DFT results

CdTl4P4S [R3m], at 1.5 GPa by SevenNet-l3i5 (machine-learned potential) => volume per atom 27.3 Å³ per atom
Zr-Au-Zn compound Zr2AuZn [Cmmm] by HSE03 => theoretical band gap 0.00 eV
cobalt disilicide (CoSi2) [I4/mcm], at 6 gigapascals by optB88-vdW => N(E) within ~0.2 eV of E_F 0.339 states/eV per atom
Zr-Cu-In compound ZrCuIn [F-43m] by HSE06 => K_0 106 GPa
Cs-K-In-Pb compound CsKIn2Pb2 [P4mm], +1.12% [100]/[001] shear strain by PBEsol => E_strained − E_unstrained 0.080 meV atom⁻¹, shear stress τ 0.062 GPa
InAl3P3Sb [Pmm2] by PBEsol => K_0 72 GPa
NiAs-type magnesium telluride by GW (G0W0 from HSE06) => theoretical minimum direct band gap 3.281 eV [observed: MgTe (F-43m): band gap = 3.5 eV (quoted in the Experimental column of Table 1)]
Mg-Sc-Ir-Cu compound MgScIrCu [F-43m] by PBEsol (remark: without LO-TO splitting) => highest optical phonon frequency at Γ 303 cm-1
Ti-V-W compound TiV4W [F-43m] by HSE03 => N(E) within ~0.2 eV of E_F 1.379 states/eV per atom
tantalum nickel silicide TaNi2Si2 [I4/mmm] by r2SCAN+rVV10 => N(E) within ~0.2 eV of E_F 0.459 states/eV per atom
Au2ZnSiSe4 [I-4] by HLE16 => electron effective mass 0.12 m₀
Ti3Ru4Al [Pmmm] by PBEsol => volume per atom 13.9 Å³ per atom
platinum aluminum fluoride PtAlF6 [C2/m], lattice parameters set to PtInF6 values by r2SCAN+rVV10 (remark: doubtful: the average over energy may be far from the value at the Fermi level itself, and can even change the other way) => N(E) within ~0.2 eV of E_F 0.690 states/eV per atom
MgZnCdHgSe4 [I-4] by HSE06 => theoretical band gap 1.65 eV
In2PSb [P3m1] by MACE-MPA-0 (machine-learned potential) => lowest zone-center optical phonon frequency (negative if imaginary) 30.18 cm-1
potassium silver zirconium selenide KAg3ZrSe4 [P-43m], uniaxial strain ε = +1.6% along [110] by HISS => volume per atom 30.8 Å³ per atom